First-principles data

GGA-PBE run on GaAuO2 (P3m1) finished: Fermi velocity averaged over the Fermi surface = 1.290 10⁵ m/s
GGA-PBEsol run on geikielite (MgTiO3) (R-3) finished: atomic volume = 10 Å3/atom [lab value: volume 10.25 Å³/atom (diffraction)]
GGA-PBE run on YH3O3 (P63) (remark: doubtful) finished: atomic volume = 9 Å3/atom [lab value: YH3O3 (P63/m): volume 8.59 Å³/atom (diffraction)]
GFN1-xTB (tight binding) run on MoSe2 (molybdenum diselenide), ultrathin sheet, +1% biaxial strain in its plane finished: softest optical mode frequency at q = 0 (negative if unstable) = 138.2 cm^-1
vdW-DF-cx run on simple cubic germanium finished: atomic volume = 20 Å3/atom [lab value: Ge (Fd-3m): volume 22.64 Å³/atom (298 K, diffraction)]
GGA-PBEsol run on C15 Al2Ca (Fd-3m), +1% biaxial strain in the (001) plane finished: DOS within ~0.2 eV of EF = 0.458 states/eV per atom, strain-induced change in total energy = 1.757 meV per atom, mean in-plane normal stress in the tension-positive convention = 1.314 GPa
GGA-PBE run on TiNiSi3 (Cmmm) finished: formation energy = -0.4 eV atom⁻¹
rSCAN run on Au2Li (P-3m1), +3.6% biaxial strain in the (0001) plane finished: DOS within ~0.2 eV of EF = 0.238 states/eV per atom, Fermi velocity averaged over the Fermi surface = 12.29 10⁵ m/s
LDA run on SnZrO4 (P-3m1), -1.5% biaxial strain in the (0001) plane finished: strain-induced change in total energy = 8.123 meV per atom, mean in-plane normal stress in the tension-positive convention = -6.813 GPa
LDA run on CuGaO2 (Cmmm), started as Cmmm (form 1) finished: maximum local spin moment = 0.000 Bohr magnetons
r²SCAN run on Co2Ta (Fd-3m) finished: magnetic moment per atom = 1.0 μB/atom
GGA-PBEsol run on CuO2 (copper peroxide) (Fd-3m) finished: magnetic moment per atom = 0.3 μB/atom
SCAN run on Ti2NbHfO8 (Cmm2) finished: calculated band gap = 0.0 eV
GGA-PBE run on hexagonal WSi2 (P6422) finished: incompressibility = 220 GPa [lab value: WSi2 (I4/mmm): bulk modulus 222 GPa]
r²SCAN run on Pb6Cr2Mo (C222) (remark: not the ground state) finished: calculated band gap = 0.0 eV
GGA-PBEsol run on Li2BeSiO4 (lithium beryllium silicate) (C2221), -1.5% biaxial strain in the (001) plane finished: calculated band gap = 5.8 eV
GGA-PBEsol run on AlGaO3 (R3m) finished: effective mass of electrons = 0.29 mₑ
LDA run on Nb2S5 (I4/mmm) finished: DOS within ~0.2 eV of EF = 0.442 states/eV per atom
GGA-PBEsol run on hcp Ag (P63/mmc), -0.75% biaxial strain in the (11-20) plane finished: calculated band gap = 0.0 eV [lab value: unstrained Ag (Fm-3m): band gap 0 eV (a metal, no gap)]
Tersoff (force field) run on 4H-silicon carbide, +2.4% biaxial strain in the (0001) plane finished: strain-induced change in total energy = 20.94 meV per atom, mean in-plane normal stress in the tension-positive convention = 13.22 GPa
GGA-PBE run on TiNb3O8 (Cmmm), -3% uniaxial strain along [010] finished: mean strain normal to the load axis = 0.761 %
LDA run on Ni5Pt3CoFe3 (Pmmm) (remark: doubtful: it includes the strain energy of another functional's geometry) finished: formation energy = -0.1 eV atom⁻¹
GGA-PBEsol run on LaCuOSe (P4/nmm), -1.5% biaxial strain in the (110) plane, other dimensions held finished: average nearest-neighbor distance = 2.405 angstrom, shortest Se–neighbor distance in the first coordination shell = 2.466 angstrom, largest Se–ligand distance in the first coordination shell = 2.466 angstrom
LAK run on rutile tantalum dioxide finished: atomic volume = 12 Å3/atom [lab value: TaO2 (I41/a): volume 11.31 Å³/atom (diffraction)]